Within PBE+U, sphalerite (zinc sulfide) is found to have an atomic volume of 19.7 Å3/atom. When ZnS (F-43m) is measured, the volume is 19.09 Å³/atom (diffraction).

Within GGA-PBE, silica (SiO₂) in I4̄ is found to have a lattice parameter a of 8.843 Å, a c-axis length of 5.086 Å, a density of 2.007 g cm⁻³, an average nearest-neighbour interatomic distance of 1.624 Å and a shortest nearest-neighbor distance of 1.622 Å. In experiments on SiO2 (amorphous, quartz glass), the density is 2210 kg/m³ (293 K).

Substitutional O on the N site (O_{N}) (site 2 of 3) in Mo₃NbCN₃ in P3m1 (1-in-12 replacement) was studied in GGA-PBEsol, where its energy of substitution equals -0.57 eV.

Within PET-MAD-S 1.6 (machine-learned potential), Zr₈SiCN₆ in C2/m is found to have a formation energy from the elements of -1.50 eV per atom.

Within GGA-PBE, AlGaInP₃ in Imm2 is found to have a theoretical largest energy gap near the Fermi level of 1.361 eV and a theoretical ε(lowest unoccupied) − ε(highest occupied) of 1.361 eV.

Within rev-vdW-DF2, B substituting for C (next to 3 Mo and 3 Nb) in NbWMoC3 in P3m1 (1 in 12) is found to have a near-Fermi-level density of states (DOS, window half-width ≈ 0.4 eV) of 0.436 states/eV per atom.

The (010) surface of CoPtNi in Imm2 (8.9 Å film) was studied in GGA-PBEsol, where its average nearest-neighbour interatomic distance equals 2.487 Å, its z_max − z_min of the slab's atomic positions equals 7.132 Å and its shortest nearest-neighbor distance equals 2.449 Å.

Within DFT-LDA, a (112̄0)-oriented surface of tungsten phosphide (WP) in P6̄m2 (9.6 Å thick) is found to have a theoretical bandgap of 0.00 eV. In the lab, bulk WP (Pnma) shows a band gap of 0 eV (a metal, no gap).

Within HSE06@PBE, HfSnO₃ in R3̄ is found to have a theoretical lowest direct bandgap of 4.125 eV.

Within GGA-PBE, a neutral Na vacancy in NaBiS2 in R-3m (28-atom cell) is found to have a theoretical largest energy gap near the Fermi level of 1.517 eV and a theoretical ε(lowest unoccupied) − ε(highest occupied) of 0.000 eV. In experiments on NaBiS2 (alloy, Fm-3m), the band gap is 1.4 eV (nanostructure, optical absorption).

Within GGA-PBE, BiAg₆SbSe₆ in R3 is found to have an average electron effective mass of 0.38 m_e.

Within DFT-LDA, Zn₂MgSe₃ (112̄0) in P3m1 (6.1 Å thick) is found to have an IP of 5.84 eV.

Within GGA-PBE, AlW₂Si₃ in P4mm is found to have an atomic volume of 14.1 Å3/atom.

Within MS2, Sr2Hf2Pb2As in Cc is found to have a near-Fermi-level density of states (DOS, window half-width ≈ 0.4 eV) of 0.635 states/eV per atom.

ScGe₂NbO₈ in I4̄ was studied in r2SCANh, where its theoretical largest energy gap near the Fermi level equals 4.277 eV and its theoretical ε(lowest unoccupied) − ε(highest occupied) equals 4.277 eV.

Within GGA-PBEsol, the (10-10) surface of In5AlN6 in P31m (5.2 Å film) is found to have an electron affinity (EA) of 4.74 eV.